{"compound": "Y₂MnP₃", "space_group": "P6₃/mmc, hexagonal", "method": "DFT (PBE)", "largest spin moment on one atom [μB]": 0.000}
{"compound": "Ba₂SrMn₃O₇", "space_group": "Pmmm, orthorhombic", "method": "PBE+U", "largest spin moment on one atom [μB]": 4.170}
{"compound": "Rb₅MnGe₈", "space_group": "R-3m, rhombohedral", "method": "DFT (PBE)", "largest spin moment on one atom [μB]": 3.610}
{"compound": "cubic perovskite potassium manganese fluoride", "system": "same cell size and shape as RbMnF₃", "lab value": "unstrained KMnF3 (perovskite, Pm-3m): ordered moment 5.1 μB (for Mn, neutron diffraction)", "method": "DFT (PBE)", "largest spin moment on one atom [μB]": 4.542}
{"compound": "Cr₂OTeI₂", "space_group": "Pmm2, orthorhombic", "method": "HSE06 hybrid DFT", "largest spin moment on one atom [μB]": 3.500}
{"compound": "NaMnAs", "space_group": "P4/nmm, tetragonal", "system": "strained +2.25% in shear between [110] and [001]", "lab value": "unstrained NaMnAs (tetragonal Cu2Sb-type, P4/nmm): ordered moment 4 μB (powder, for Mn, neutron diffraction)", "method": "DFT (PBEsol)", "largest spin moment on one atom [μB]": 3.512}
{"compound": "CoCd₃O₄", "space_group": "Pm, monoclinic", "method": "DFT-LDA", "largest spin moment on one atom [μB]": 2.487}
{"compound": "Nd2PdO4", "space_group": "I4/mmm", "method": "HSE06 hybrid DFT", "largest spin moment on one atom [μB]": 2.855}
{"compound": "MnCo₄Ni₁₁Al₄", "space_group": "P4/mmm, tetragonal", "method": "DFT (PBE)", "largest spin moment on one atom [μB]": 3.090}
{"compound": "MgV2O4", "space_group": "I41/amd", "lab value": "ordered moment 0.7 μB (for V, neutron diffraction)", "method": "vdW-DF-cx", "remark": "doubtful: differences from other cells or methods may come from unequal k-meshes, smearings or other settings", "largest spin moment on one atom [μB]": 1.496}
{"compound": "CrN", "space_group": "I4/mmm", "lab value": "CrN (orthorhombic, Pnma): ordered moment 2.4 μB (for Cr)", "method": "DFT (PBEsol)", "remark": "doubtful", "largest spin moment on one atom [μB]": 1.847}
{"compound": "RbMnHfF7", "space_group": "Cmcm", "method": "r2SCAN meta-GGA", "largest spin moment on one atom [μB]": 4.650}
{"compound": "V3Ag4ZnO8", "space_group": "C2/m", "method": "r2SCAN meta-GGA", "largest spin moment on one atom [μB]": 1.780}
{"compound": "Zr₂SnMoTe₈", "space_group": "P2/m, monoclinic", "method": "HSE06 hybrid DFT", "remark": "not the ground state", "largest spin moment on one atom [μB]": 1.386}
{"compound": "scheelite-type potassium perruthenate", "lab value": "ordered moment 0.57 μB (for Ru, estimated from a single weak magnetic reflection, at 3.5 K, by neutron diffraction, on a powder)", "method": "DFT (PBE)", "largest spin moment on one atom [μB]": 0.366}
{"compound": "La₂FeAlO₆", "space_group": "P4/mmm, tetragonal", "system": "under an applied pressure of 5 GPa", "method": "DFT (PBE)", "remark": "doubtful", "largest spin moment on one atom [μB]": 2.230}
{"compound": "MnP-type iron arsenide", "system": "-1.5% equibiaxial strain in (100)", "lab value": "unstrained FeAs (MnP type, Pnma): ordered moment 0.5 μB (for Fe, double-helical magnetic order)", "method": "LAK", "largest spin moment on one atom [μB]": 1.845}
{"compound": "B2 MnPd", "lab value": "MnPd (P4/mmm): ordered moment 4.4 μB (for Mn, neutron diffraction)", "method": "LDA (VWN)", "largest spin moment on one atom [μB]": 3.684}
{"compound": "MnSe", "space_group": "R-3m", "system": "+2% biaxial strain in the (0001) plane, other dimensions held", "method": "WC", "largest spin moment on one atom [μB]": 4.228}
{"compound": "NaFeGeO₄", "space_group": "P2₁3, cubic", "method": "r2SCAN meta-GGA", "largest spin moment on one atom [μB]": 4.060}
{"compound": "Ca₂TiMnO₆", "space_group": "P4/mmm, tetragonal", "system": "under an applied pressure of 4 GPa", "method": "DFT-LDA", "remark": "not the ground state", "largest spin moment on one atom [μB]": 2.451}
{"compound": "Li2Ti7V2O19", "space_group": "C2/m", "method": "r2SCAN meta-GGA", "largest spin moment on one atom [μB]": 1.000}
{"compound": "KZnErH₆", "space_group": "P3m1, trigonal", "method": "r2SCAN meta-GGA", "remark": "not the ground state", "largest spin moment on one atom [μB]": 2.835}
{"compound": "CuCr₂O₃", "space_group": "C2/m, monoclinic", "method": "PBE+U", "largest spin moment on one atom [μB]": 3.481}